DFT results

With DFT (PBEsol), we obtain for orthorhombic Y3AgPd2Si2Ge (space group Amm2) a volume of 19 A^3/atom.

With PET-OMAD-S (machine-learned potential), we obtain for orthorhombic Zn2SnTe4 (space group Fmm2) (remark: doubtful: the cell isn't fully relaxed) a volume of 31 A^3/atom.

With DFT (PBEsol), we obtain for cubic ScHfIrCo (space group F-43m) a volume of 16 A^3/atom.

Calculations on tetragonal ordered MgS0.5Se0.5 (space group I-42d) with DFT (PBEsol) yield a volume of 24 A^3/atom.

With DFT (PBEsol), we obtain for tetragonal NdIrInGa4 (space group P4/mmm) a volume of 19 A^3/atom.

With r2SCAN meta-GGA, we obtain for rhombohedral Sc4NiCu2Ga (space group R-3m) a volume of 17 A^3/atom.

Calculations on orthorhombic Ti5Co6Cu (space group Immm) with r2SCAN meta-GGA yield a volume of 12 A^3/atom.

With DFT (PBEsol), we obtain for orthorhombic Ce2GdMn6Si6 (space group Fmmm) a volume of 15 A^3/atom.

With MACE-MPA-0 (machine-learned potential), we obtain for Ca2RuAlO6 (space group Fm-3m) (remark: not the ground state) a volume of 11 A^3/atom.

Calculations on tetragonal silver gallium sulfide (space group I4/mcm) with PET-OMat-S (machine-learned potential) yield a volume of 21 A^3/atom. Measurements on AgGaS2 (I-42d) find a volume of 21.30 Å³/atom (diffraction).

With DFT (PBEsol), we obtain for orthorhombic MnFe4Ni2Ga (space group Amm2) (remark: doubtful) a volume of 11 A^3/atom.

With r2SCAN+rVV10, we obtain for tetragonal scheelite bismuth vanadate (space group I41/a) a volume of 13 A^3/atom. In the lab, BiVO4 (Pbcn) shows a volume of 13.44 Å³/atom (diffraction).